{"compound": "CdSiN2", "space_group": "I-42d", "method": "LDA", "volume per atom [Å³ per atom]": 11.4}
{"compound": "rhombohedral Ti2Cu3Ga intermetallic", "space_group": "R-3m", "method": "r2SCAN", "volume per atom [Å³ per atom]": 13.8}
{"compound": "CaPd7", "space_group": "Fm-3m", "method": "LDA", "volume per atom [Å³ per atom]": 14.9}
{"compound": "tetragonal MgZnSi2P4", "space_group": "I-4", "method": "r²SCAN+D3(BJ)", "volume per atom [Å³ per atom]": 19.6}
{"compound": "trigonal KPdO6Br", "space_group": "P312", "method": "PBEsol", "volume per atom [Å³ per atom]": 14.5}
{"compound": "CsMg4PAs2", "space_group": "P4/mmm", "system": "-2% biaxial strain in the (100) plane", "method": "LDA", "volume per atom [Å³ per atom]": 23.9}
{"compound": "rhombohedral ordered Hg0.6Zn0.4S", "space_group": "R3m", "method": "PBEsol", "volume per atom [Å³ per atom]": 22.8}
{"compound": "orthorhombic LaBiIn2O6 (lanthanum bismuth indium oxide)", "space_group": "Imm2", "method": "r2SCAN", "volume per atom [Å³ per atom]": 14.0}
{"compound": "orthorhombic HfIrCu intermetallic", "space_group": "Cmcm", "method": "LDA", "volume per atom [Å³ per atom]": 15.4}
{"compound": "hexagonal Mo2BP", "space_group": "P63/mmc", "method": "AM05", "volume per atom [Å³ per atom]": 12.6}
{"compound": "hexagonal ordered Ge0.25Si0.75", "space_group": "P-6m2", "method": "PET-MAD-S 1.6 (machine-learned potential)", "volume per atom [Å³ per atom]": 20.8}
{"compound": "delafossite CuAlO2", "space_group": "R-3m", "experimental value": "volume = 10.04 Å³/atom (diffraction)", "method": "PBEsol", "volume per atom [Å³ per atom]": 9.9}
{"compound": "hexagonal AuAlS2 (gold aluminum sulfide)", "space_group": "P63/mmc", "method": "PBEsol+D3(BJ)", "volume per atom [Å³ per atom]": 18.4}
{"compound": "monoclinic BiO2 (bismuth oxide)", "space_group": "C2/c", "system": "uniaxial strain ∥ [001]: +3%", "experimental value": "unstrained BiO2 (C2/c): volume = 13.98 Å³/atom (diffraction)", "method": "r2SCAN", "volume per atom [Å³ per atom]": 14.6}
{"compound": "Na2SiSeO6", "space_group": "R3", "system": "+2.25% biaxial strain in the (11-20) plane", "method": "r²SCAN-L", "volume per atom [Å³ per atom]": 10.9}
{"compound": "rhombohedral Sc2InN (scandium indium nitride)", "space_group": "R-3m", "method": "HSE06", "volume per atom [Å³ per atom]": 17.1}
{"compound": "BaTiO3", "space_group": "Amm2", "experimental value": "volume = 12.87 Å³/atom (diffraction)", "method": "rigid-ion Morse (force field)", "remark": "doubtful", "volume per atom [Å³ per atom]": 12.8}
{"compound": "rhombohedral Y2CO", "space_group": "R-3m", "method": "HSE06", "volume per atom [Å³ per atom]": 15.2}
{"compound": "orthorhombic Ba2IrO3 (barium iridium oxide)", "space_group": "Immm", "method": "r2SCAN", "volume per atom [Å³ per atom]": 17.5}
{"compound": "MgIr3", "space_group": "Imm2", "system": "-2.25% biaxial strain in the (001) plane", "method": "HSEsol", "volume per atom [Å³ per atom]": 13.5}
{"compound": "orthorhombic Ta3PtB4 (tantalum platinum boride)", "space_group": "Pmmm", "method": "optPBE-vdW", "volume per atom [Å³ per atom]": 11.2}
{"compound": "tetragonal AgCa2GaTe4 (silver calcium gallium telluride)", "space_group": "I-42m", "method": "r2SCAN", "volume per atom [Å³ per atom]": 37.3}
{"compound": "GeSiC2", "space_group": "P-6m2", "system": "at 3 GPa", "method": "PBEsol+D3", "volume per atom [Å³ per atom]": 13.4}
{"compound": "cubic Ta2NbRe intermetallic", "space_group": "Fm-3m", "method": "SevenNet-0 (machine-learned potential)", "volume per atom [Å³ per atom]": 17.2}
{"compound": "tetragonal AgCdAsO4", "space_group": "I-4", "method": "MACE-MPA-0 (machine-learned potential)", "volume per atom [Å³ per atom]": 17.3}
{"compound": "tetragonal LaSbO4", "space_group": "I41/a", "method": "r2SCAN", "volume per atom [Å³ per atom]": 14.4}
{"compound": "trigonal TiW2CN2", "space_group": "P3m1", "method": "BEEF-vdW", "volume per atom [Å³ per atom]": 10.3}
{"compound": "Hf2Zr8CuAu", "space_group": "I4/mmm", "method": "SOGGA", "volume per atom [Å³ per atom]": 20.6}
{"compound": "triclinic VCr3Se5S", "space_group": "P1", "method": "r2SCAN", "volume per atom [Å³ per atom]": 19.9}
{"compound": "rhombohedral HgZn4STe4", "space_group": "R3m", "method": "LDA", "volume per atom [Å³ per atom]": 27.3}
{"compound": "trigonal B3As2Sb", "space_group": "P3m1", "method": "PET-OMat-S (machine-learned potential)", "volume per atom [Å³ per atom]": 15.5}
{"compound": "tetragonal SrSeO4", "space_group": "I41/amd", "experimental value": "SrSeO4 (P21/c): volume = 14.52 Å³/atom (diffraction)", "method": "PBEsol", "volume per atom [Å³ per atom]": 15.4}